Computed values

Crystal, Space group, Case, Functional, Calculated band gap [eV], measured
delafossite silver aluminum oxide, No. 166, -, DFT-PBEsol, 1.5, "band gap = 3.2 eV (3-layer polytype, powder, diffuse reflectance)"
C₃H₂₀N₄O₁₀, No. 42, -, DD-RSH-CAM, 9.8, -
Re₂S₂SeTe, -, "sheet, with the lattice vectors of W₂S₂SeTe", TASK, 0.0, -
C₁₀H₂₂MnN₄O₁₆P₄, No. 2, at 7.5 gigapascals, vdW-DF-C09, 2.0, -